Benchmark for Mg3Au (P63cm)

### Lattice constant c
| source | value | notes |
|---|---|---|
| r2SCAN | 8.519 Å | calculated |
| measured | 8.488 Å | - |

### Lattice constant a
| source | value | notes |
|---|---|---|
| r2SCAN | 8.043 Å | calculated |
| measured | 8.072 Å | - |